Computed values

Calculations on ZrHfSi<sub>2</sub>O<sub>8</sub> [No. 119] with SevenNet-0+D3(BJ) (machine-learned potential) yield a volume of 11.0 Å³/atom.

With PBEsol, we obtain for spinel Cr<sub>2</sub>CuSe<sub>4</sub> (ε_[001] = +0.8%, uniaxial) a volume of 19.1 Å³/atom. As measured, unstrained Cr2CuSe4 (Fd-3m) has a volume of 19.72 Å³/atom (293 K, diffraction).

With PBE, we obtain for Ni<sub>2</sub>Co<sub>3</sub>Si<sub>10</sub> [No. 71] a volume of 13.0 Å³/atom.

With PBEsol, we obtain for ZnSiO3 [R32] (-1% uniaxial strain along [0001]) a volume of 8.9 Å³/atom. Measurements on unstrained ZnSiO3 (C2/c) find a volume of 11.05 Å³/atom (diffraction).

Calculations on Mn<sub>2</sub>LaKO<sub>6</sub> [No. 123] (without spin polarization) with PBEsol yield a volume of 10.6 Å³/atom.

With LDA, we obtain for Sn<sub>4</sub>S<sub>5</sub>Se<sub>3</sub> [No. 8] (Cm ordered phase, 46% dissimilar pairs) a volume of 22.7 Å³/atom.

Calculations on Nb<sub>2</sub>PbBaO<sub>6</sub> [No. 139] with PBEsol yield a volume of 13.3 Å³/atom.

Calculations on SiSn [No. 15] with GFN1-xTB (tight binding) yield a volume of 26.7 Å³/atom.

Calculations on VTaSe<sub>5</sub> [No. 6] with PET-OMAD-S (machine-learned potential) yield a volume of 28.0 Å³/atom.

With PET-OMat-S (machine-learned potential), we obtain for Zn<sub>5</sub>Mg<sub>3</sub>SSe<sub>7</sub> [No. 6] (-3% (010) biaxial strain) a volume of 23.5 Å³/atom.

Calculations on simple cubic Sn with SCAN yield a volume of 28.4 Å³/atom. As measured, Sn (I41/amd) has a volume of 27.06 Å³/atom (298 K, diffraction).

With LDA, we obtain for L12-ordered CuAu<sub>3</sub> (ε_[001] = +2%, uniaxial) a volume of 15.6 Å³/atom. Experiment gives unstrained CuAu3 (Pm-3m) a volume of 15.76 Å³/atom (diffraction).

With r²SCAN+rVV10, we obtain for GaInCu<sub>2</sub>O<sub>4</sub> [No. 164] a volume of 12.1 Å³/atom.

Calculations on AuK<sub>5</sub>CS [No. 160] with SevenNet-0 (machine-learned potential) yield a volume of 40.5 Å³/atom.

Calculations on fcc Ca with r2SCAN yield a volume of 43.2 Å³/atom. As measured, it has a volume of 43.93 Å³/atom (298 K, diffraction).

With PBEsol, we obtain for AlGa<sub>4</sub>N<sub>5</sub> [No. 166] a volume of 9.2 Å³/atom.